Computed values

| Compound | Space group | System | Method | Remark | Result | experiment |
|---|---|---|---|---|---|---|
| Hf7N(11-22) | No. 194 | - | r2SCAN meta-GGA | - | work function 3.2 eV | - |
| BaLaAlTiO6 | No. 216 | - | r2SCAN meta-GGA | - | bulk modulus 193 GPa | - |
| LiHf2S4(100) | No. 227 | - | r2SCAN+rVV10 | - | surface energy 0.8 J/m² | - |
| WIr2 | No. 57 | - | r2SCAN meta-GGA | - | bulk modulus 363 GPa | - |
| Si3(BO3)4 | No. 220 | - | HSE06 hybrid DFT | - | calculated least direct gap 8.07 eV | - |
| inverse spinel CuFe2O4 | Imma | - | r2SCAN meta-GGA | - | bulk modulus 179 GPa | - |
| Na5Nb8O16 | No. 164 | - | r2SCAN meta-GGA | - | magnetic moment 0.0 μB per atom | - |
| Sc3N2H2 | No. 166 | - | r2SCAN meta-GGA | - | mean surface energy of the equilibrium shape 0.97 J/m²; share of the equilibrium shape on its main form of face 59 %; flatness of the equilibrium shape 1.97; elongation of the equilibrium shape 1; sphericity of the equilibrium shape 0.78; formation energy of a 5 nm particle -1.470 eV per atom | - |
| PdAs2 | Pa-3 | - | r2SCAN+rVV10 | - | magnetic moment 0.0 μB per atom | - |
| CaMgO2 | No. 59 | neutral oxygen vacancy | r2SCAN meta-GGA | - | change of the net moment by a vacancy 0.00 μB | - |
| ordered Mg0.5Cd0.5Te | No. 122 | - | r2SCAN+rVV10, without spin-orbit coupling, at 300 K | - | density-of-states mass of the electrons 0.16 mₑ; density-of-states mass of the holes 2.15 mₑ | - |
| monazite-type BiPO4(120) | - | - | r2SCAN meta-GGA | perhaps lowered by a distortion | surface energy 0.6 J/m² | - |
| LaNbMoAl4 | I-4m2 | - | r2SCAN meta-GGA | - | mean energy of a set of vacancies 1.94 eV | - |
| Ba2BiNbO6 | No. 148 | element: O, temperature: 1200, vacancies: 2 | PET-MAD corrected by r2SCAN, by classical dynamics | an upper limit | log ionic conductivity of O (or its upper limit) at 1200 K with 2% of its sites empty -2.96 log₁₀ of S/cm | - |
| CuHgZn14 | No. 187 | face: (0 0 1) | r2SCAN+rVV10 | - | mean surface energy of the equilibrium shape 0.78 J/m²; flatness of the equilibrium shape 1.28; elongation of the equilibrium shape 1; formation energy of a 5 nm particle 0.115 eV per atom; share of the equilibrium shape on {0001} 39 % | - |
| Rb3Ba70(BO3)24P23 | No. 164 | - | HSE06 hybrid DFT | - | calculated band gap 1.4 eV | - |
| Lu2Ti3O7S2 | No. 57 | - | HSE06 hybrid DFT | - | magnetic moment 0.0 μB per atom | - |
| GdAlO3 perovskite | No. 62 | - | HSE06, on the structure from r2SCAN | - | electronic permittivity 3.93 | - |
| MgNiIr5CdB2 | No. 136 | - | r2SCAN meta-GGA | - | volume 13 Å³ per atom | - |
| Cs2Zn13Al2 | P321 | - | r2SCAN+rVV10 | - | density 5.17 g/cm³; cohesive energy 1.80 eV/atom; states at Fermi level 0.312 per eV per atom | - |
| ordered ZnTe0.75Se0.25 | No. 215 | - | a search for surface states (r2SCAN+rVV10) | - | calculated reach of empty surface states into the gap 0.00 eV; calculated reach of filled surface states into the gap 0.00 eV; calculated part of the gap that surface states fill 0.00 eV | - |
| Ru7PtB16 | No. 44 | - | r2SCAN meta-GGA | - | shear modulus 148 GPa; Young's modulus 380 GPa | - |
| K6Ta5V5O28 | No. 8 | - | r2SCAN meta-GGA | - | density 5.05 g/cm³; energy above competing phases 25 meV/atom; cohesive energy 6.11 eV/atom | - |
| Ca2Hf7O16 | No. 148 | - | r2SCAN meta-GGA | - | calculated band gap 4.9 eV | - |
| half-Heusler NbRhSn | - | - | r2SCAN meta-GGA | - | formation energy -0.6 eV per atom | - |
| Lu2BiO2 | I4/mmm | - | r2SCAN+rVV10 | - | formation energy -2.9 eV per atom | - |
| Bi2Te2S | No. 164 | - | rev-vdW-DF2 | - | volume 32 Å³ per atom | Bi2Te2S (R-3m): volume = 32.48 Å³/atom (diffraction) |
| BeS2O7 | P-421m | - | r2SCAN+rVV10 | - | exfoliation energy 13.3 meV/Å²; exfoliation energy without the dispersion term 2.9 meV/Å² | - |
| Si4Te5Se3 | I-4 | - | HSE06 hybrid DFT | - | calculated band gap 2.5 eV | - |
| KSr5Mn6O18 | No. 193 | - | r2SCAN+U | - | volume 12 Å³ per atom | - |
| CoRh2 | No. 187 | - | r2SCAN meta-GGA | - | magnetic moment 0.0 μB per atom | - |
| Ba2Cu3O6 | No. 94 | - | r2SCAN meta-GGA | - | formation energy -1.6 eV per atom | - |